DFT results

FeO$_4$Ta(0 0 1) surface (space group P2$_1$/c), 5.1 Å thick layer by DFT (PBEsol) (remark: not the ground state) => highest spin magnetic moment among all atomic sites 3.900 μB
C$_2$SiTi (space group P3m1), neutral C$_{Si}$ center (site 2 of 2), 32-atom cell, μ$_i$ = μ$_i$(pure element) by DFT (r2SCAN) => formation energy E$_f$ 4.9 eV
Hf$_2$IPSi$_2$ (space group P4mm), neutral v$_{Hf}$ center (next to 4 P and 4 Si), 24-atom supercell by DFT (PBE) => density of electronic states g(E) within roughly 0.4 eV on either side of the Fermi level 0.408 states/eV per atom
CuNiRu$_2$(11-20) surface (space group R-3m), 5.2 Å thick layer by DFT (PBEsol) => surface energy γ 2.8 J/m²
BN (space group P-6m2) by hybrid DFT (HSE06) => calculated smallest direct gap 5.850 eV; vs experiment: BN (hexagonal (h-BN), P63/mmc): smallest direct gap 6.45 eV (film, doped, 300 K, photocurrent excitation spectroscopy)
O$_4$TaW (space group Cmmm) by DFT (PBEsol) => cell volume per atom 11 Å³ per atom
W2GeSi3 (space group Amm2), (010) surface, 9.2 Å film by DFT (PBEsol) => work function 4.5 eV
AsIn$_2$P (space group Pm), neutral P$_{In}$ center (site 6 of 6), 24-atom supercell by MS2 => calculated energy of the lowest unoccupied state relative to the highest occupied state 0.000 eV
BiSbSeTe$_2$ (space group P-1) by hybrid DFT (HSE06) => calculated maximum gap around the Fermi energy 0.543 eV, calculated energy of the lowest unoccupied state relative to the highest occupied state 0.543 eV
Zn2SSe (space group P-4m2), neutral S vacancy, under -1% of biaxial strain in the (001) plane, 32-atom cell, from the pure elements by DFT (PBEsol) (remark: doubtful: it includes the strain energy of another functional's geometry) => formation energy E$_f$ 3.9 eV
Fe$_2$Ni$_3$, (001)-oriented film, t$_{film}$ ≈ 13 Å, surface ∥ parent {110}_cubic, outermost Ni → Pt by AM05 => density of electronic states g(E) within roughly 0.2 eV on either side of the Fermi level 0.963 states/eV per atom, spin polarisation in the vicinity of the Fermi level -64.42 %, highest spin magnetic moment among all atomic sites 2.876 μB
B2 AlRh (space group Pm-3m), Fe$_{Rh}$ center, 1 of 16 replaced by PW91 => density of electronic states g(E) within roughly 0.4 eV on either side of the Fermi level 0.263 states/eV per atom
cubic SnTe(0 0 1) surface, 6.3 Å thick layer by DFT (PBEsol) => valence band maximum below the vacuum level 3.9 eV
GaAl2P2As (space group Imm2) by DFT (r2SCAN) => unit cell dimension a 3.919 Å, lattice parameter b 3.919 Å, cell parameter along the c axis 16.58 Å, calculated density 3.397 g/cc, average nearest-neighbour interatomic distance 2.389 Å, separation of the closest pair of atoms 2.377 Å
delta-NW(11-20) surface, 8.5 Å thick layer by DFT (PBEsol) => surface energy γ 2.0 J/m²
graphite (C) (space group P6$_3$/mmc), two-dimensional crystal, 3-layer stack by hybrid DFT (HSE06) => work function 4.4 eV; vs experiment: C (graphene, P63/mmc): work function 4.34 eV (monolayer, film)
beta-Cl$_3$CrCs by DFT (PBEsol) (remark: not the ground state) => cell volume per atom 27 Å³ per atom; vs experiment: Cl3CrCs (P63mc): volume 28.38 Å³/atom (diffraction)
Al$_6$AsP$_2$Sb$_3$ (space group Pmm2) by DFT (PBEsol) (remark: doubtful: the gap is so narrow that the bands may be inverted) => directional harmonic mean hole mass ⟨1/m$_h$*⟩⁻¹ 0.292 m₀
C$_3$Hf$_2$W$_2$ (space group R-3m), N$_{C}$ center (next to 3 Hf and 3 W), 1 of 12 replaced by DFT (PBE) => density of electronic states g(E) within roughly 0.4 eV on either side of the Fermi level 0.440 states/eV per atom
CoNi$_2$Si$_6$(1 1 0) surface (space group Immm), 12.3 Å thick layer by DFT (PBEsol) => density of electronic states g(E) within roughly 0.2 eV on either side of the Fermi level 0.198 states/eV per atom
3R-S$_2$W, two-dimensional crystal, 4-layer stack by SCAN (remark: doubtful) => valence band maximum below the vacuum level 5.2 eV; vs experiment: S2W (R3m): ionisation energy 5.74 eV (film, 1 layer)
Ge$_2$Ta (space group P3$_2$12), neutral v$_{Ge}$ center, Ta-rich case, periodic cell with 27 atoms by DFT (r2SCAN) => formation energy E$_f$ 0.8 eV
H$_2$Ti, (101)-oriented film, approximately 8 Å thick, with O on the outermost H sites by DFT (PBEsol) => geometric thickness (center to center of the outermost atoms) 6.763 Å, substituent–host NN distance in the slab 1.963 Å
CoPt (space group R-3m), (11-20) surface, 5.3 Å film by DFT-LDA => net magnetic moment μ 1.1 μB/atom